Compound, Space group, Case, expt., Theory, Remark, Result
MnPd3Ni12, P4/mmm, -, -, PBEsol, -, calculated density 9.853 g/cm³; avg. NN distance rNN 2.505 Å; lattice parameter a 3.568 Å; c-axis lattice parameter 14.28 Å; avg. NN distance at the Pd site (12 neighbors) 2.534 Å
ZrNbCu₂Sn₄, "Cmm2, orthorhombic", Cmm2 ordering, -, HSE06, doubtful: it includes the strain energy of another functional's geometry, E_form -0.22 eV per atom
HfTiFe₃Sb₂, "Cm, monoclinic", Cm ordering, -, LC-ωPBE, doubtful: it includes the strain energy of another functional's geometry, energy relative to the R3m ordering 16.56 meV atom⁻¹
aluminum sulfide, "Imm2, orthorhombic", -, "Al2S3 (α, P61): band gap = 4.1 eV (300 K)", PBE0, -, theoretical minimum direct band gap 3.817 eV
Cu₂TeSe₆, "P3̄1m, trigonal", -, -, HSE06, -, theoretical VBM–CBM gap 0.00 eV
zinc gallium selenide, "Fd3̄m, cubic", -3% [110] uniaxial strain, "unstrained ZnGa2Se4 (phase not stated): band gap = 2.2 eV (298 K, approximate; structure uncertain)", LDA, -, theoretical VBM–CBM gap 0.17 eV
V4AuAlB2, P-6m2, on the lattice of V4AuAlC2, -, AM05, -, theoretical VBM–CBM gap 0.00 eV
C₇H₆ClNO₂, "P1̄, triclinic", external pressure of 1.5 GPa, "C7H6ClNO2 (P-1) at ambient pressure: volume = 10.99 Å³/atom (293 K, diffraction)", HSE06+D3, -, cell volume per atom 9.6 Å³/atom
C48H20Cl4, P-1, -, -, r²SCAN+D3(BJ), -, theoretical VBM–CBM gap 2.23 eV
iron(II) sulfide, "P6̄m2, hexagonal", -, "FeS (hexagonal): ordered moment = 4 μB (for Fe, neutron diffraction)", PBEsol+SOC, not the ground state, mean density of states in a window of roughly ±0.2 eV centred on EF 0.936 states/eV per atom; maximum spin magnetic moment on a single atom 2.155 Bohr magnetons; largest absolute orbital contribution to an atom's magnetic moment 0.036 Bohr magnetons
CeNi₂P₂, "I4/mmm, tetragonal", -, -, r²SCAN, -, E_form -1.07 eV per atom
Zr₂Ir₃CuSi₄, "P4̄m2, tetragonal", +2% (001) biaxial strain, -, r²SCAN, -, mean density of states in a window of roughly ±0.2 eV centred on EF 0.420 states/eV per atom; average of the two in-plane principal stresses (tension taken as positive) 2.150 GPa
Pb2MnNSb, P4/mmm, -, -, HSE06, not the ground state, net magnetization 0.94 μB per atom
Hf₆PtAl₂, "P6̄2m, hexagonal", -, -, r²SCAN, -, mean density of states in a window of roughly ±0.2 eV centred on EF 0.736 states/eV per atom
AgIn₄AlSe₈, "P4̄2m, tetragonal", -, -, r²SCAN, -, "single-crystal elastic constant C33 36.18 GPa; single-crystal elastic constant C44 17.46 GPa; ν (Hill average) 0.282; polycrystalline P-wave velocity 3.118 km s⁻¹; speed of sound (shear waves, polycrystal) 1.717 km s⁻¹; θD from the mean sound velocity 186.6 K"
MgIrLi₂, "P4/mmm, tetragonal", -, -, PBEsol, -, E_form 0.00 eV per atom